Computed values

DFT (LDA) gives Cd$_4$SSe$_2$Te (space group P-4m2, No. 115) (remark: without LO-TO splitting) a highest zone-center phonon of 261 cm-1. SOGGA gives Li$_2$MgHgSb$_2$ (space group P-4m2, No. 115) a theoretical smallest direct gap of 0.181 eV. N12 gives Li$_2$BaSrAs$_2$ (space group P-3m1, No. 164) a hole mass (harmonic mean over directions) of 0.159 m_e, a shear modulus (Hill average) of 29.27 GPa, a Young's modulus (Hill average) of 69.91 GPa, an elastic constant C11 of 83.89 GPa and an elastic constant C12 of 16.01 GPa. DFT (LDA) predicts that AgIn$_2$ (space group Fm-3m, No. 225) has a volume of 22.4 Å³/atom. When AgIn2 (I4/mcm) is measured, the volume is 22.17 Å³/atom (diffraction). DFT-PBEsol gives LiScSe$_2$ (space group R-3m, No. 166) a static dielectric constant of 21.2. DFT (LDA) gives MgZn$_5$Te$_6$ (space group P3m1, No. 156) (+1.6% biaxial strain in the (10-10) plane, other dimensions held) a theoretical smallest direct gap of 0.869 eV. SevenNet-0 (machine-learned potential) predicts that Ca$_2$AuCuP$_2$ (space group P-6m2, No. 187) (-0.5% biaxial strain in the (10-10) plane) has a volume of 19.9 Å³/atom. DFT-HSE06 predicts that RbCdYBr3Cl3 (space group P1) has a density of 3.241 g/cm³, a mean distance to the nearest neighbour of 2.759 Å, a lattice constant a of 7.048 Å, a lattice constant b of 7.085 Å, a lattice constant c of 7.457 Å and a mean distance from Br to its 2 nearest neighbours of 2.791 Å.